Calculated properties

Compound	Symmetry	System	Method	Remark	Formation energy [eV/atom]	experiment
NiCuAl	F-43m	-	PET-OMat-S (machine-learned potential)	-	0.01	-
trigonal SnNbS2Se2	P3m1, no. 156	-	PBE+D3(BJ)	-	-0.57	-
monoclinic Pd3ZrSi3Ge	Pm, no. 6	-	PW91	doubtful: it includes the strain energy of another functional's geometry	-0.41	-
Sb4S3Te3	Immm	-	DFT (LDA)	-	0.00	-
InSbSeTe2	-	nanosheet	DFT-PBE	-	-0.26	-
germanium disulfide-II	-	-	DFT-PBE	-	-0.30	GeS2 (P21/c): formation enthalpy -125 kJ/mol (at 298 K, by fluorine bomb calorimetry)
TiSb	F-43m	-	DFT-PBE	-	0.24	TiSb (P63/mmc): formation enthalpy -126.6 kJ/mol (powder, 298 K, high-temperature direct synthesis calorimetry)
tetragonal Sn2In2Au	I4/mmm, no. 139	-	optB88-vdW	-	-0.01	-